Simulation summary

CaRh2SiTl (space group I4mm, #107), pressurized to 5 GPa
functional: SevenNet-0 (machine-learned potential)
V/N: 19.3 Å³/atom

Al2Ga2S3Se2Te (space group P1, #1)
functional: hybrid DFT (HSE06)
V/N: 25.3 Å³/atom

CuH4NS4W (space group I-4, #82)
functional: r2SCAN+D3(BJ)
V/N: 15.6 Å³/atom

CsK2AsO4 (space group I-42m), at 2.5 GPa
functional: DFT (r2SCAN)
V/N: 18.9 Å³/atom

CHfNTi (space group Pmn21, #31)
functional: BEEF-vdW
V/N: 11.7 Å³/atom

Mg3S5Sn3Te (space group P3m1, #156)
functional: MACE-MPA-0 (machine-learned potential)
V/N: 30.0 Å³/atom

TaPt (space group P4/mmm)
functional: MS0
V/N: 15.7 Å³/atom

AgAuInPd (space group I-4m2, #119), -1.2% isotropic strain within the (100) plane
functional: SevenNet-0 (machine-learned potential)
V/N: 17.9 Å³/atom

Au2Cu (space group I4/mmm, #139)
functional: PET-OMat-S (machine-learned potential)
V/N: 15.9 Å³/atom

AsNaO5Zr (space group C2/c, #15)
functional: SevenNet-0 (machine-learned potential)
V/N: 14.4 Å³/atom

ordered SrS0.8Se0.2 (space group C2/m, #12)
functional: DFT-PBEsol
V/N: 27.2 Å³/atom

L12 Rh3Ta, uniaxially strained by +2.4% along [001]
functional: hybrid DFT (HSE06)
V/N: 14.4 Å³/atom
measured: unstrained Rh3Ta (Pm-3m): volume 14.38 Å³/atom (diffraction)

Zr2MoPd (space group P4/mmm)
functional: PET-MAD-S 1.6 (machine-learned potential)
V/N: 18.7 Å³/atom

AlAsO4 (aluminum arsenate) (space group F-43m, #216)
functional: DFT (r2SCAN)
V/N: 19.9 Å³/atom
measured: AlAsO4 (P3121): volume 13.66 Å³/atom (diffraction)

Al4AuCu (space group I422, #97)
functional: hybrid DFT (HSE06)
V/N: 16.1 Å³/atom

Cr2Ni5Pt (space group I4/mmm, #139)
functional: DFT (r2SCAN)
V/N: 11.8 Å³/atom

I4Na2Se (space group I4/mmm, #139)
functional: DFT-PBEsol
V/N: 36.1 Å³/atom

Ga3RuSr (space group I4mm, #107)
functional: DFT (r2SCAN)
V/N: 20.4 Å³/atom

Cs2HfCl2I4 (space group C2/m)
functional: hybrid DFT (HSE06)
V/N: 42.9 Å³/atom

AlRh3 (space group P4/mbm, #127)
functional: vdW-DF3-opt2
V/N: 13.8 Å³/atom

TiNiZnIn (space group F-43m)
functional: MACE-MPA-0 (machine-learned potential)
V/N: 15.2 Å³/atom

As3La6PSe2 (space group C2, #5)
functional: HSEsol+SOC
V/N: 28.0 Å³/atom

BaCaBiH (space group P-6m2)
functional: DFT (r2SCAN)
V/N: 29.6 Å³/atom

CdPb6Se7 (space group I4/mmm, #139), +0.5% isotropic strain within the (110) plane
functional: GFN1-xTB (tight binding)
V/N: 26.3 Å³/atom

Cd3HgSe2STe (space group Cm)
functional: DFT-PBEsol
V/N: 28.8 Å³/atom

Ga4AlAs5 (space group I-4)
functional: DFT-PBEsol
V/N: 22.7 Å³/atom

SrIrZn2 (space group R3m), -4.5% biaxial strain in the (0001) plane
functional: hybrid DFT (HSE06)
V/N: 21.2 Å³/atom

Ge6S5Te (space group C2/m, #12)
functional: SevenNet-0 (machine-learned potential)
remark: doubtful: it relaxed to a cell whose proportions differ from the given one's by over 8%
V/N: 23.2 Å³/atom

HfS3TeZr (space group Cm, #8), -0.75% isotropic strain within the (100) plane
functional: r2SCAN+D3(BJ)
V/N: 24.9 Å³/atom

KTlS (space group P3m1)
functional: DFT-PBEsol
V/N: 30.9 Å³/atom

GaHfNiPt (space group P-6m2, #187)
functional: DFT (r2SCAN)
V/N: 15.7 Å³/atom

Br6ScSnTl (space group P312, #149), uniaxially strained by -1.5% along [1-100]
functional: r2SCAN+rVV10
V/N: 34.8 Å³/atom